In the lab, unstrained MgO (rocksalt, Fm-3m) shows a highest zone-centre phonon of 396.5 cm⁻¹ (single crystal, 295 K, infrared reflectance). At the PBE level, MgO ((001) biaxial strain, ε = -1.2%) (remark: without LO-TO splitting) shows a highest optical phonon frequency at Γ of 410 cm⁻¹. At the PBEsol level, Si2CrMo2N5 (space group R3m) (remark: not the ground state) shows a ΔHf of -0.47 eV atom⁻¹.